Calculations on molysite (FeCl3) in R-3 with r²SCAN yield a density of 2.76 g/cm³, an energy above competing phases of -211 meV/atom and a cohesive energy of 3.23 eV/atom. As measured, it has a density of 2.9 g/cm³ (given as specific gravity) and a cohesive energy of 3.05 eV per atom (heats of formation).
Calculations on monoclinic I4 S1 Ta1 Tl1 in C2, no. 5 with HSE yield a calculated least direct gap of 2.11 eV.
With GGA-PBE, we obtain for orthorhombic Sn2 Ta1 in Fddd, no. 70 an energy of formation of -0.01 eV per atom.
With GGA-PBE, we obtain for monoclinic Na2 O6 S2 in C2/m, no. 12 an energy of formation of -1.56 eV per atom. When Na2 O6 S2 (phase not stated) is measured, the formation enthalpy is -399.9 kcal/mol (298 K).
With PBE+U linear response, we obtain for tetragonal Cu1 Li2 Mn3 P3 in P4/nmm, no. 129 (transition: Néel) a Curie-Weiss temperature by linear response of -2025 K.
With rev-vdW-DF2, we obtain for orthorhombic Hg1 O2 Tl2 in Pnnm, no. 58 a density of 9.47 g/cm³.
Calculations on PtTcF8 in C2 with r²SCAN yield a density of 5.67 g/cm³ and a cohesive energy of 3.81 eV/atom.
Calculations on orthorhombic H1 Na1 O1 in Pnma, no. 62 with GGA-PBE yield a shear modulus of 4.8 GPa and a Young's modulus of 13 GPa.
With HSE, we obtain for trigonal Bi2 Li3 Nd1 in P-3m1, no. 164 (remark: 4f levels left out) a calculated band gap of 0.00 eV.
With r²SCAN, we obtain for tetragonal As1 Cu1 Hf1 Si1 in P4/nmm, no. 129 a density of 9.03 g/cm³, an energy above competing phases of 11 meV/atom, a cohesive energy of 5.04 eV/atom and a states at Fermi level of 0.15 per eV per atom.
With r²SCAN+rVV10, we obtain for monoclinic Au5 Cs1 Te3 in P21/m, no. 11 a net moment of 0.00 μB per atom.
Calculations on orthorhombic La2 S1 Se2 in Pnma, no. 62 with HSE yield an energy of formation of -2.34 eV per atom.
With r²SCAN, we obtain for cubic perovskite SrSiO3 a volume of 9.7 Å³ per atom. As measured, SrSiO3 (C2/c) has a volume of 14.92 Å³/atom (293 K, diffraction).
With GGA-PBE, we obtain for orthorhombic Ba1 Ca1 S4 Sn1 in Ama2, no. 40 a volume of 28.4 Å³ per atom.
Calculations on UOs2Be2 in P4/nmm with the learned potential PET-OMATPES, at its own relaxed structure and not DFT's yield a volume in a learned potential, at its own relaxed structure of 14.63 Å³ per atom, a formation energy in a learned potential, at its own relaxed structures of -0.094 eV per atom and an energy above rivals in a learned potential, at its own relaxed structures of 238 meV per atom.
Calculations on tetragonal Ba1 F1 Rh1 S1 in P4/nmm, no. 129 (spin polarization neglected) with GGA-PBE yield a density of 5.98 g/cm³, a cohesive energy of 4.87 eV/atom and a states at Fermi level of 0.67 per eV per atom.
With r²SCAN, we obtain for cubic Cu1 F6 Na1 Rb2 in Fm-3m, no. 225 a net moment of 0.00 μB per atom.
Calculations on brownmillerite-type Sr2Fe2O5 in Ima2, no. 46 with a test of r²SCAN+U's magnetic order (no splitting calculated) yield a mean altermagnetic splitting in HSE06 of 0.000 eV.
Calculations on orthorhombic Ag1 I1 O3 in P212121, no. 19 with GGA-PBEsol yield a mean linear thermal expansion at 300 K in the full quasi-harmonic approximation by PBEsol of 35.0 10⁻⁶/K and a share of the other modes' expansion at 300 K that stiffening modes cancel, by PBEsol of 3 %.
Calculations on tetragonal Co1 Sb4 Sc2 in P-4m2, no. 115 with GGA-PBE yield a density of 6.58 g/cm³, an energy above competing phases of 92 meV/atom, a cohesive energy of 3.95 eV/atom and a states at Fermi level of 0.82 per eV per atom.
With GGA-PBE, we obtain for rhombohedral As4 Na1 Sr3 Ta1 in R3m, no. 160 a volume of 29.9 Å³ per atom.
With r²SCAN, we obtain for hexagonal Ag1 Cd3 La3 Sn2 in P-62m, no. 189 a bulk modulus of 62 GPa.
With r²SCAN, we obtain for orthorhombic Cs1 Ga1 O2 in Ima2, no. 46 a density of 5.46 g/cm³, an energy above competing phases of 14 meV/atom and a cohesive energy of 4.28 eV/atom.
Calculations on tetragonal Be2 Mn2 Th1 in I4/mmm, no. 139 with r²SCAN yield a volume of 16.5 Å³ per atom.